Volume, by material and method

LiAlO2 (P41212). Calculations give 10.4 Å³/atom with PBE0, 10.41 Å³/atom with HSE and 10.74 Å³/atom with GGA-PBE. Experiment gives 10.43 Å³/atom (345 K, diffraction).

bismuthinite (Bi2S3). Calculations give 26.07 Å³/atom with HSE, 26.06 Å³/atom with r²SCAN and 24.26 Å³/atom with GGA-PBEsol. In the lab it is 24.91 Å³/atom (diffraction), 25.36 Å³/atom (diffraction), 25.35 Å³/atom (diffraction) and 25.11 Å³/atom (diffraction).

Tl2CuI3 (Pnnm). Calculations give 33.47 Å³/atom with r²SCAN+rVV10. In the lab it is 34.17 Å³/atom (diffraction).

berthierite (FeSb2S4). Calculations give 20.3 Å³/atom with GGA-PBE, 18.44 Å³/atom with LDA and 18.89 Å³/atom with GGA-PBEsol. In the lab it is 21.77 Å³/atom (diffraction) and 21.65 Å³/atom (diffraction).

Y3WB7 (Cmcm). Calculations give 11.96 Å³/atom with r²SCAN. Experiment gives 11.91 Å³/atom (diffraction).

Th7Co3 (P63mc). Calculations give 25.47 Å³/atom with GGA-PBE, 25.26 Å³/atom with r²SCAN and 23.55 Å³/atom with LDA. Measurements give 25.82 Å³/atom (diffraction).

Ag13OsO6 (Fm-3c). Calculations give 14.38 Å³/atom with r²SCAN. In the lab it is 14.28 Å³/atom (diffraction).

EuZnB5O10 (P21/c). Calculations give 9.09 Å³/atom with r²SCAN. Experiment gives 9.04 Å³/atom (293 K, diffraction).

CsCl-type ScAg. Calculations give 19.95 Å³/atom with r²SCAN, 20.2 Å³/atom with PBE0 and 19.35 Å³/atom with GGA-PBEsol. Experiment gives 19.86 Å³/atom (diffraction).

rock-salt LaSb (Fm-3m). Calculations give 32.78 Å³/atom with LDA, 34.85 Å³/atom with HSE and 35.08 Å³/atom with GGA-PBE. In the lab it is 34.17 Å³/atom (diffraction) and 34.35 Å³/atom (diffraction).

YbAl2Ge2 (P-3m1). Calculations give 20.8 Å³/atom with r²SCAN, 20.7 Å³/atom with r²SCAN+SOC and 20.3 Å³/atom with GGA-PBEsol. Measurements give 21.34 Å³/atom (293 K, diffraction) and 21.38 Å³/atom (293 K, diffraction).

C3H16As2N2O8 (C2/c). Calculations give 8.27 Å³/atom with r²SCAN+rVV10. In the lab it is 8.55 Å³/atom (293 K, diffraction).

LiZnN (F-43m). Calculations give 9.181 Å³/atom with LDA, 9.56 Å³/atom with GGA-PBEsol and 9.959 Å³/atom with GGA-PBE. Experiment gives 9.67 Å³/atom (diffraction).

Ba2Cu7(AsO4)6 (P-1). Calculations give 12.88 Å³/atom with r²SCAN and 12.89 Å³/atom with r²SCAN+U. Experiment gives 12.82 Å³/atom (diffraction).

Ruddlesden-Popper Ba2SnO4 (I4/mmm). Calculations give 16.22 Å³/atom with GGA-PBEsol, 16.47 Å³/atom with r²SCAN and 16.97 Å³/atom with GGA-PBE. In the lab it is 16.17 Å³/atom (diffraction).

CsAgCl3 (I4/mmm). Calculations give 26.98 Å³/atom with vdW-DF3-opt2, 27.82 Å³/atom with r²SCAN and 30.16 Å³/atom with GGA-PBE. In the lab it is 28.23 Å³/atom (diffraction).